## Hf5MoCN5 [P3m1], at 8 GPa
GGA-PBEsol results
mean density of states in a window of roughly ±0.4 eV centred on E_F: 0.354 states/eV per atom

## AlC2Ti3 MAX phase, +3% uniaxial strain along [0001], other dimensions held
GGA-PBEsol results
mean density of states in a window of roughly ±0.4 eV centred on E_F: 0.342 states/eV per atom
strain energy per atom: 10.04 meV/atom
uniaxial stress σ (positive in tension): 8.508 GPa

## NbO8Ti3 [C2/m, #12], +2.4% uniaxial strain along [100], other dimensions held
revPBE results
remark: doubtful
mean density of states in a window of roughly ±0.4 eV centred on E_F: 0.363 states/eV per atom

## BrCu2Sb [P3m1, #156], at 2 GPa
PBE+D3(BJ) results
mean density of states in a window of roughly ±0.4 eV centred on E_F: 0.385 states/eV per atom

## Zr2CN [P4/mmm], +2.4% shear strain between [110] and [001]
GGA-PBEsol results
mean density of states in a window of roughly ±0.4 eV centred on E_F: 0.258 states/eV per atom
strain energy per atom: 3.548 meV/atom
shear stress τ: 3.866 GPa

## VTaNbC3 [P-3m1], P-3m1 order with 0% unlike pairs
vdW-DF-cx results
mean density of states in a window of roughly ±0.4 eV centred on E_F: 0.441 states/eV per atom

## LaMg2 [P6_3/mmc, #194], on the lattice of CaMg2
WC results
mean density of states in a window of roughly ±0.4 eV centred on E_F: 1.102 states/eV per atom

## Cu4O3 [I4_1/amd, #141], -4.5% biaxial strain in the (001) plane
WC results
mean density of states in a window of roughly ±0.4 eV centred on E_F: 0.476 states/eV per atom
spin polarization around the Fermi energy: 4.22 %
largest atomic spin magnetic moment: 0.180 μB
lab value: Cu4O3 (I41/amd): ordered moment = 0.46 μB (for Cu, on Cu²⁺, the only magnetic site, by neutron diffraction, on a natural single crystal)

## CoNi3Sn8 [P4/mmm, #123]
DFT-LDA results
mean density of states in a window of roughly ±0.4 eV centred on E_F: 0.412 states/eV per atom

## HgPt2S3 [P-3m1, #164], on the lattice of Pt2HgSe3
r²SCAN results
mean density of states in a window of roughly ±0.4 eV centred on E_F: 0.209 states/eV per atom

## LiO13Ti8 [R-3, #148], at 2 GPa
GGA-PBE results
mean density of states in a window of roughly ±0.4 eV centred on E_F: 0.290 states/eV per atom

## Al5Cu5Ru2 [R3, #146], +2% biaxial strain in the (0001) plane
AM05 results
mean density of states in a window of roughly ±0.4 eV centred on E_F: 0.447 states/eV per atom

## HfSe10Ti4 [P-3m1, #164]
optB88-vdW results
mean density of states in a window of roughly ±0.4 eV centred on E_F: 0.285 states/eV per atom

## MoN6Ti2V3 [P3m1, #156], at 15 GPa
vdW-DF-cx results
mean density of states in a window of roughly ±0.4 eV centred on E_F: 0.620 states/eV per atom

## skutterudite-type NiSb3
r²SCAN results
mean density of states in a window of roughly ±0.4 eV centred on E_F: 0.504 states/eV per atom

## C4Nb5TiW2 [Pm, #6]
GGA-PBE results
mean density of states in a window of roughly ±0.4 eV centred on E_F: 0.429 states/eV per atom